{"compound": "Pb₃Sn₂SeTe₄", "space_group": "I4mm, no. 107", "system": "at 1.5 gigapascals", "method": "PBEsol", "volume [Å³/atom]": 30.6}
{"compound": "fluorite-type PtSn₂", "system": "biaxial ε∥ = +2.4%, (110) plane", "method": "PBEsol", "volume [Å³/atom]": 22.9, "measured": "unstrained PtSn2 (Fm-3m): volume = 22.19 Å³/atom (diffraction)"}
{"compound": "Sn₂Nb₂O₇", "space_group": "C2/m, no. 12", "method": "optPBE-vdW", "volume [Å³/atom]": 14.9}
{"compound": "CsNa2P", "space_group": "R-3m", "method": "r²SCAN", "volume [Å³/atom]": 32.4}